Crystal	Symmetry	System	Theory	Theoretical minimum vertical band gap [eV]	experiment
BiSSbTe₂	Cm, No. 8	-2% strain applied along the [010] axis	RS-DDH	0.681	-
ordered Cd₀.₂Mg₀.₈S₀.₈Se₀.₂	I4̄m2, No. 119	under biaxial strain of -4.5% in the (110) plane	HSE06	3.593	-
LaH2Br	R-3m	at 6 GPa	HISS	4.060	-
B₂PSb	R3m, No. 160	+1% strain applied along the [0001] axis	CAM-B3LYP	5.013	-
LiNa₂S₄Ta	P4̄2m, No. 111	-	EV93	3.475	-
ordered RbMg₀.₅Zn₀.₅F₃	Fm3̄m, No. 225	-	LDA	5.735	-
ordered Ga₀.₈₇₅Al₀.₁₂₅Se	P3m1, No. 156	-	GW (G0W0@HSE06)	2.519	-
BeGaNbOs	F4̄3m, No. 216	-	HSE06	0.886	-
BGaP₂	P4̄m2, No. 115	-	WC	0.620	-
As₄Ca₃Ga₂	C2/c, No. 15	-	r²SCAN0	2.293	-
CdGeO₆Te	P312, No. 149	-	LDA	2.348	-
C₅Si₄Ti	P3m1, No. 156	-	optB88-vdW	1.497	-
GeInSbTe₄	R3m, No. 160	under biaxial strain of +2% in the (0001) plane	r²SCAN+rVV10	0.656	-
galena (PbS)	Fm3̄m, No. 225	-	TM	0.380	smallest direct gap 0.41 eV (rocksalt, 300 K, direct)
CdInLiSe₃	Cm, No. 8	-	M05-2X	4.337	-
ordered Mg₀.₅Zn₀.₅O	P4/nmm, No. 129	-	HSE06	4.743	Mg0.5Zn0.5O (alloy, P63mc): band gap 4.5 eV (film)
As₁₂Mg₄P₆S	I4̄3m, No. 217	-	r²SCAN	0.729	-
LaLuO₈V₂	I4̄m2, No. 119	-	DD-r²SCANH	5.559	-
ordered In₀.₅Al₀.₅P	P3m1, No. 156	under uniaxial strain of -2.25% in the [0001] direction, other dimensions fixed	LDA	1.556	In0.5Al0.5P (zincblende random alloy, F-43m): smallest direct gap 2.6 eV (film, low-temperature optical absorption)
ordered AlP₀.₅As₀.₅	P4̄m2, No. 115	-2.4% strain applied along the [001] axis	HSE06	1.966	-
ordered In₀.₅Al₀.₅P₀.₂₅As₀.₇₅	P4̄m2, No. 115	-	QSGW	1.887	-
BeCu2BrCl3	Cm	-2.4% biaxial strain in the (010) plane	BLYP	2.050	-
TaGaSeCl4	C2	-3% uniaxial strain along [100]	HSE06	2.638	-
Li2Tl2STe3	C2	-	DD-r²SCANH	1.441	-